Computed values

## ordered Hf₀.₅Ti₀.₅CrN (Pm, no. 6), +0.75% shear strain between [100] and [010]
GGA-PBEsol results
nearest-neighbor distance averaged over all atoms: 1.998 angstrom
distance from chromium to the closest atom in its first coordination shell: 1.942 angstrom
longest Cr bond length in the first coordination shell: 1.977 angstrom

## ordered Ge₁.₅Si₁.₅C₂ (R3m, no. 160), at 1 GPa
LDA results
calculated band-gap energy: 0.00 eV

## ilmenite-type CaSnO₃, +0.75% shear strain between [1-100] and [11-20]
GGA-PBEsol results
median optical transition energy E_med: 8.513 eV
energy difference ΔE with respect to the unstrained lattice: 0.145 meV per atom
shear stress component: 0.442 GPa

## SbScO₃ (R3m, no. 160)
r²SCAN results
energy at which optical absorption first reaches 10 per micrometre: 4.160 eV
power reflection coefficient at 589 nm: 14.12 %
optical constant n at 589 nm: 2.204
optical constant k at λ = 589 nm: 0.000
optical constant n at 193 nm: 2.498
optical constant k at λ = 193 nm: 1.490

## Al2InAs3 (Cmc21)
sX-LDA results
calculated band-gap energy: 1.63 eV

## Sr₂NiCu (P6₃/mmc, no. 194)
r²SCAN results
length of lattice vector a: 4.195 angstrom
cell length c: 15.73 angstrom
ρ_calc: 4.120 g/cm3
nearest-neighbor distance averaged over all atoms: 2.774 angstrom

## Pb₂HfNbO₆ (P4/mmm, no. 123), P4/mmm order with 33% unlike pairs
r²SCAN results
ρ_calc: 9.438 g/cm3
nearest-neighbor distance averaged over all atoms: 2.206 angstrom

## HfAg₅ (P4/mmm, no. 123)
MACE-MPA-0 (machine-learned potential) results
minimum optical phonon frequency ω_min at the Γ point (imaginary modes negative): 53.33 cm^-1

## NbPt₃ (Pm3̄m, no. 221), +1.5% uniaxial strain along [001]
MACE-MPA-0 (machine-learned potential) results
average volume per atom: 16.1 A^3/atom
measured: unstrained NbPt3 (P21/m): volume = 15.35 Å³/atom (diffraction)

## NpP (P6₃/mmc, no. 194)
r²SCAN results
remark: doubtful: it relaxed to a cell whose proportions differ from the given one's by over 8%
minimum optical phonon frequency ω_min at the Γ point (imaginary modes negative): 62.02 cm^-1

## FeB-type ZrGe, at 8 GPa
MACE-MPA-0 (machine-learned potential) results
average volume per atom: 18.0 A^3/atom

## Hf4GaS8 (F-43m)
PET-OMat-S (machine-learned potential) results
formation enthalpy: -1.40 eV/atom

## Sr₂Pt₄AgSb₃ (P4̄m2, no. 115)
GGA-PBEsol results
average volume per atom: 22.3 A^3/atom

## Ir₂PtNi (I4̄m2, no. 119)
GGA-PBEsol results
remark: doubtful: the average over energy may be far from the value at the Fermi level itself, and can even change the other way
density of states within about 0.2 eV of the Fermi energy: 1.151 states/eV per atom

## NaBa2Fe2N3 (C2/c)
MACE-MPA-0 (machine-learned potential) results
average volume per atom: 18.3 A^3/atom

## Pd8Sn3 (C2/m)
GGA-PBEsol results
density of states within about 0.4 eV of the Fermi energy: 0.422 states/eV per atom
Voigt–Reuss–Hill shear modulus: 41.45 GPa
polycrystalline Young's modulus (Hill): 115.1 GPa
VRH Poisson's ratio: 0.388
isotropic aggregate VP: 4.448 km s⁻¹
shear sound speed (polycrystalline): 1.902 km s⁻¹